DFT results

rhombohedral Al2AsSb (R3m) by LDA → elastic constant C13 32.61 GPa, elastic constant C33 127.9 GPa, elastic constant C44 32.25 GPa
hexagonal MoHfN2 (P-6m2) by GGA-PBEsol → elastic constant C13 174.2 GPa, elastic constant C33 669.5 GPa, elastic constant C44 194.4 GPa, isotropic Poisson ratio (VRH) 0.241, longitudinal wave speed cL in a polycrystal 7.010 km s⁻¹, speed of sound (shear waves, polycrystal) 4.092 km s⁻¹
trigonal NbTaC (P3m1) by GGA-PBE → elastic constant C13 130.2 GPa, elastic constant C33 459.5 GPa, elastic constant C44 105.6 GPa, product of resistivity and electron mean free path in the ab plane 26.83 10⁻¹⁶ Ω m², isotropic Poisson ratio (VRH) 0.279, longitudinal wave speed cL in a polycrystal 6.010 km s⁻¹
rhombohedral CaSrO2 (R-3m) by GGA-PBE → elastic constant C13 51.75 GPa, elastic constant C33 186.9 GPa, elastic constant C44 65.89 GPa, isotropic Poisson ratio (VRH) 0.224, longitudinal wave speed cL in a polycrystal 6.597 km s⁻¹, speed of sound (shear waves, polycrystal) 3.937 km s⁻¹
tetragonal Al2Co2Ti (I4/mmm) by GGA-PBE → elastic constant C13 129.6 GPa, elastic constant C33 164.7 GPa, elastic constant C44 124.6 GPa, maximum atom-resolved spin moment 1.328 Bohr magnetons, isotropic Poisson ratio (VRH) 0.293, longitudinal wave speed cL in a polycrystal 6.516 km s⁻¹
ScGa2AlS6 (R3) by LDA → elastic constant C13 64.42 GPa, elastic constant C33 149.8 GPa, elastic constant C44 31.87 GPa, isotropic Poisson ratio (VRH) 0.337, longitudinal wave speed cL in a polycrystal 6.249 km s⁻¹, speed of sound (shear waves, polycrystal) 3.098 km s⁻¹
tetragonal GaYN2 (P-4m2) by GGA-PBE → elastic constant C13 106.8 GPa, elastic constant C33 160.6 GPa, elastic constant C44 32.41 GPa
epsilon-HfH2 by GGA-PBEsol → elastic constant C13 127.5 GPa, elastic constant C33 181.0 GPa, elastic constant C44 41.45 GPa, isotropic Poisson ratio (VRH) 0.397, longitudinal wave speed cL in a polycrystal 4.150 km s⁻¹, speed of sound (shear waves, polycrystal) 1.715 km s⁻¹
Sn3SiO8 (R-3) by GGA-PBEsol → elastic constant C13 117.5 GPa, elastic constant C33 452.0 GPa, elastic constant C44 97.71 GPa, isotropic Poisson ratio (VRH) 0.286, longitudinal wave speed cL in a polycrystal 7.459 km s⁻¹, speed of sound (shear waves, polycrystal) 4.084 km s⁻¹
trigonal S (P3121) by PBE+D3(BJ) → elastic constant C13 11.32 GPa, elastic constant C33 122.3 GPa, elastic constant C44 11.93 GPa, isotropic Poisson ratio (VRH) 0.258 [experiment: S (amorphous, glassy): Poisson's ratio 0.379 (273 K)]
Hg2HfSe4 (I-4) by RPBE → elastic constant C13 11.78 GPa, elastic constant C33 22.76 GPa, elastic constant C44 10.67 GPa, isotropic Poisson ratio (VRH) 0.270, longitudinal wave speed cL in a polycrystal 2.131 km s⁻¹, speed of sound (shear waves, polycrystal) 1.196 km s⁻¹
tetragonal PbHgSe2 (P4/mmm) by GGA-PBEsol → elastic constant C13 31.19 GPa, elastic constant C33 117.1 GPa, elastic constant C44 13.71 GPa, isotropic Poisson ratio (VRH) 0.336, longitudinal wave speed cL in a polycrystal 3.091 km s⁻¹, speed of sound (shear waves, polycrystal) 1.538 km s⁻¹
AlB2-type TaB2 by r²SCAN+rVV10 → elastic constant C13 210.2 GPa, elastic constant C33 472.7 GPa, elastic constant C44 219.2 GPa, isotropic Poisson ratio (VRH) 0.235, longitudinal wave speed cL in a polycrystal 6.946 km s⁻¹, speed of sound (shear waves, polycrystal) 4.091 km s⁻¹
ScInN2 (R-3m) by GGA-PBE → elastic constant C13 88.83 GPa, elastic constant C33 339.5 GPa, elastic constant C44 76.88 GPa, isotropic Poisson ratio (VRH) 0.264, longitudinal wave speed cL in a polycrystal 7.023 km s⁻¹, speed of sound (shear waves, polycrystal) 3.978 km s⁻¹
trigonal ZnHg2Mg3S6 (P3m1) by GGA-PBE → elastic constant C13 38.50 GPa, elastic constant C33 92.60 GPa, elastic constant C44 16.31 GPa
Ga4PAsSb2 (I-4) by LDA → elastic constant C13 48.82 GPa, elastic constant C33 104.6 GPa, elastic constant C44 52.34 GPa, isotropic Poisson ratio (VRH) 0.248, empirically estimated Vickers hardness 6.185 GPa, longitudinal wave speed cL in a polycrystal 4.747 km s⁻¹
rhombohedral MoTaN (R3m) by GGA-PBE → elastic constant C13 230.3 GPa, elastic constant C33 426.6 GPa, elastic constant C44 60.47 GPa, polarization-averaged intraband plasma energy 4.609 eV, ab-plane unscreened plasma frequency 4.558 eV, ωp ∥ c 4.709 eV
rhombohedral AlScO3 (R3c) by r²SCAN → elastic constant C13 98.48 GPa, elastic constant C33 264.0 GPa, elastic constant C44 109.2 GPa, isotropic Poisson ratio (VRH) 0.263, longitudinal wave speed cL in a polycrystal 9.152 km s⁻¹, speed of sound (shear waves, polycrystal) 5.189 km s⁻¹ [experiment: AlScO3 (perovskite, Pnma): longitudinal speed of sound 10.08 km/s (isotropic aggregate), transverse speed of sound 5.72 km/s (isotropic aggregate)]
AuGaSe2 (R3m) by GGA-PBE → elastic constant C13 25.01 GPa, elastic constant C33 61.11 GPa, elastic constant C44 8.66 GPa, isotropic Poisson ratio (VRH) 0.408, longitudinal wave speed cL in a polycrystal 3.055 km s⁻¹, speed of sound (shear waves, polycrystal) 1.203 km s⁻¹
tetragonal CuSnO2 (P4mm) by PBE+D3(BJ) (remark: doubtful: it relaxed to a cell whose proportions differ from the given one's by over 8%) → elastic constant C13 26.70 GPa, elastic constant C33 14.08 GPa, elastic constant C44 4.28 GPa, isotropic Poisson ratio (VRH) 0.313
trigonal InSc5N6 (P-3m1) by r²SCAN → elastic constant C13 95.48 GPa, elastic constant C33 427.1 GPa, elastic constant C44 130.3 GPa, isotropic Poisson ratio (VRH) 0.214, longitudinal wave speed cL in a polycrystal 8.958 km s⁻¹, speed of sound (shear waves, polycrystal) 5.405 km s⁻¹
ScB2AlN4 (P-42m) by GGA-PBEsol → elastic constant C13 167.0 GPa, elastic constant C33 454.4 GPa, elastic constant C44 35.12 GPa
NaLiH2 (P4/mmm) by GGA-PBEsol → elastic constant C13 13.30 GPa, elastic constant C33 63.82 GPa, elastic constant C44 29.98 GPa, isotropic Poisson ratio (VRH) 0.147, longitudinal wave speed cL in a polycrystal 7.478 km s⁻¹, speed of sound (shear waves, polycrystal) 4.812 km s⁻¹
NbP (P-6m2) by GGA-PBEsol → elastic constant C13 157.8 GPa, elastic constant C33 414.1 GPa, elastic constant C44 199.7 GPa, isotropic Poisson ratio (VRH) 0.249, longitudinal wave speed cL in a polycrystal 7.387 km s⁻¹, speed of sound (shear waves, polycrystal) 4.272 km s⁻¹
hcp Ag by GGA-PBE → elastic constant C13 59.07 GPa, elastic constant C33 145.7 GPa, elastic constant C44 21.82 GPa
AlGa2N3 (P-3m1), on the lattice of AlSc2N3 by GGA-PBE → elastic constant C13 -2.78 GPa, elastic constant C33 380.6 GPa, elastic constant C44 56.33 GPa, isotropic Poisson ratio (VRH) 0.264, longitudinal wave speed cL in a polycrystal 6.262 km s⁻¹, speed of sound (shear waves, polycrystal) 3.546 km s⁻¹
trigonal GaYScN3 (P3m1) by GGA-PBEsol → elastic constant C13 100.3 GPa, elastic constant C33 378.1 GPa, elastic constant C44 79.19 GPa, isotropic Poisson ratio (VRH) 0.319, longitudinal wave speed cL in a polycrystal 7.174 km s⁻¹, speed of sound (shear waves, polycrystal) 3.697 km s⁻¹
Sc2GaN3 (I4/mmm) by r²SCAN → elastic constant C13 139.6 GPa, elastic constant C33 369.7 GPa, elastic constant C44 164.2 GPa, isotropic Poisson ratio (VRH) 0.217, longitudinal wave speed cL in a polycrystal 8.892 km s⁻¹, speed of sound (shear waves, polycrystal) 5.347 km s⁻¹
hexagonal WS2 (P63/mmc) by GFN1-xTB (tight binding) → elastic constant C13 15.20 GPa, elastic constant C33 81.91 GPa, elastic constant C44 12.41 GPa, isotropic Poisson ratio (VRH) 0.256
Ag3In (P-6m2) by GGA-PBE → elastic constant C13 57.16 GPa, elastic constant C33 117.0 GPa, elastic constant C44 23.77 GPa, isotropic Poisson ratio (VRH) 0.375, longitudinal wave speed cL in a polycrystal 3.238 km s⁻¹, speed of sound (shear waves, polycrystal) 1.447 km s⁻¹
rhombohedral Al2PAs (R3m) by GGA-PBEsol → elastic constant C13 42.16 GPa, elastic constant C33 153.4 GPa, elastic constant C44 37.42 GPa, isotropic Poisson ratio (VRH) 0.272, empirically estimated Vickers hardness 6.419 GPa, longitudinal wave speed cL in a polycrystal 6.660 km s⁻¹
alpha-Ti (P63/mmc) by GGA-PBE → elastic constant C13 77.90 GPa, elastic constant C33 195.4 GPa, elastic constant C44 40.58 GPa, isotropic Poisson ratio (VRH) 0.356, longitudinal wave speed cL in a polycrystal 6.010 km s⁻¹, speed of sound (shear waves, polycrystal) 2.839 km s⁻¹ [experiment: C13 69 GPa (hcp, single crystal, 298 K), C33 181 GPa (hcp), C44 46.7 GPa (hexagonal, single crystal, 293 K), Poisson's ratio 0.34 (>99% purity), longitudinal speed of sound 6100 m/s (typical value), transverse speed of sound 3.125 km/s (polycrystal, 295 K)]